{"formula": "SrCuOF", "sg": "P4/nmm", "xc": "HSE06 hybrid DFT", "theoretical lowest direct bandgap [eV]": 1.670}
{"formula": "Cu2ZnGeSe4", "sg": "Pmn2_1", "xc": "evGW0@r2SCAN", "theoretical lowest direct bandgap [eV]": 0.691, "experiment": "Cu2ZnGeSe4 (I-4): band gap = 1.38 eV (powder, diffuse reflectance)"}
{"formula": "C6H5N3OS", "sg": "P21", "case": "at 2 GPa", "xc": "r2SCAN+D3(BJ)", "theoretical lowest direct bandgap [eV]": 2.744}
{"formula": "MgIn2O4", "sg": "Cmce", "case": "lattice parameters set to MgLa2O4 values", "xc": "MS1", "theoretical lowest direct bandgap [eV]": 0.550}
{"formula": "CsCl-type SrO", "xc": "DFT-LDA", "theoretical lowest direct bandgap [eV]": 2.665, "experiment": "SrO (phase not stated): smallest direct gap = 5.79 eV (2 K, at X)"}
{"formula": "MgAl2GeO6", "sg": "R3", "xc": "DFT (PBEsol)", "theoretical lowest direct bandgap [eV]": 4.421}
{"formula": "Pb4GeS2Se3", "sg": "R-3m", "case": "-1.5% biaxial strain in the (11-20) plane, other dimensions held", "xc": "HISS", "theoretical lowest direct bandgap [eV]": 0.704}
{"formula": "C18H22Al2O4Se2", "sg": "P-1", "xc": "DD-r2SCANH", "theoretical lowest direct bandgap [eV]": 6.769}
{"formula": "ZnSe", "sg": "P6_3mc", "case": "-1.6% strain applied along the [11-20] axis", "xc": "HISS", "theoretical lowest direct bandgap [eV]": 2.906, "experiment": "unstrained ZnSe (F-43m): band gap = 2.8 eV (0 K)"}
{"formula": "Ba2WO5", "sg": "Pnma", "case": "+1.5% shear deformation between [001] and [100]", "xc": "HSE06 hybrid DFT", "theoretical lowest direct bandgap [eV]": 4.352, "strain energy [meV atom⁻¹]": 0.517, "shearing stress [GPa]": 0.730, "experiment": "unstrained Ba2WO5 (Pnma): band gap = 3.9 eV (powder, UV-vis diffuse reflectance)"}
{"formula": "K2SnBr6", "sg": "I4/m", "xc": "r2SCAN meta-GGA", "theoretical lowest direct bandgap [eV]": 2.057}
{"formula": "Y3Sc2AlN6", "sg": "Pmm2", "xc": "HSE06 hybrid DFT", "theoretical lowest direct bandgap [eV]": 1.240}
{"formula": "C7H8N2O2", "sg": "P-1", "xc": "DSH", "theoretical lowest direct bandgap [eV]": 4.994}
{"formula": "InAl4Sb4As", "sg": "I-4", "xc": "r2SCAN meta-GGA", "theoretical lowest direct bandgap [eV]": 1.625}
{"formula": "ordered In0.5Al0.5N", "sg": "Pmc2_1", "xc": "PBE0", "theoretical lowest direct bandgap [eV]": 3.204, "experiment": "In0.5Al0.5N (alloy, wurtzite, P63mc): optical gap = 2.56 eV (film, sputtered on sapphire, degenerate n-type 10^20-10^21 cm-3, Burstein-Moss shifted)"}
{"formula": "orthorhombic BaCu2Se2", "case": "under biaxial strain of +3% in the (001) plane, other dimensions fixed", "xc": "HSE06 hybrid DFT", "theoretical lowest direct bandgap [eV]": 1.628, "optical transition energy (median) [eV]": 5.345, "experiment": "unstrained BaCu2Se2 (Pnma): band gap = 1.63 eV (diffuse reflectance)"}
{"formula": "Nb2S5", "sg": "Pnma", "xc": "r2SCAN meta-GGA", "theoretical lowest direct bandgap [eV]": 0.993}
{"formula": "BaSrIn4O8", "sg": "Pm", "case": "P = 8 GPa", "xc": "r2SCAN meta-GGA", "theoretical lowest direct bandgap [eV]": 3.110}
{"formula": "MgSn5Se6", "sg": "C2/m", "case": "+5.4% shear deformation between [100] and [010]", "xc": "HSE06 hybrid DFT", "theoretical lowest direct bandgap [eV]": 0.616, "strain energy [meV atom⁻¹]": 5.251, "shearing stress [GPa]": 1.200}
{"formula": "Cd5MgSe4Te2", "sg": "P3m1", "case": "-0.8% strain applied along the [11-20] axis", "xc": "DFT (PBEsol)", "remark": "doubtful: the gap is so narrow that the bands may be crossed or inverted", "theoretical lowest direct bandgap [eV]": 0.125}
{"formula": "Sr6SbP5", "sg": "P31m", "case": "lattice parameters set to Ca6SbP5 values", "xc": "B3PW91", "theoretical lowest direct bandgap [eV]": 2.213}
{"formula": "In2Ga2P3As", "sg": "Pm", "xc": "HSE06@PBE", "theoretical lowest direct bandgap [eV]": 0.959}
{"formula": "Ba2SeH2", "sg": "I4/mmm", "case": "+1.6% strain applied along the [100] axis", "xc": "ωB97X", "theoretical lowest direct bandgap [eV]": 7.582}
{"formula": "Pb3Mg3SSe5", "sg": "P3m1", "case": "+3% shear deformation between [0001] and [1-100]", "xc": "revPBE0", "theoretical lowest direct bandgap [eV]": 2.056}